Simulation summary

r2SCAN+rVV10 predicts that Al3CoIr2 [P4/mmm, tetragonal] has a volume of 12.7 Å³ per atom.

PET-MAD-S 1.6 (machine-learned potential) gives Se5SnZn4 [I-4m2, tetragonal] a volume of 25.2 Å³ per atom.

vdW-DF-cx predicts that ordered CaCuSi0.5Ge0.5 [P-6m2, hexagonal] (remark: doubtful: it relaxed to a cell whose proportions differ from the given one's by over 8%) has a volume of 19.5 Å³ per atom.

Measurements on LiPd (Pm-3m) find a volume of 13.19 Å³/atom (diffraction). PET-MAD-S 1.6 (machine-learned potential) predicts that B2 LiPd has a volume of 13.0 Å³ per atom.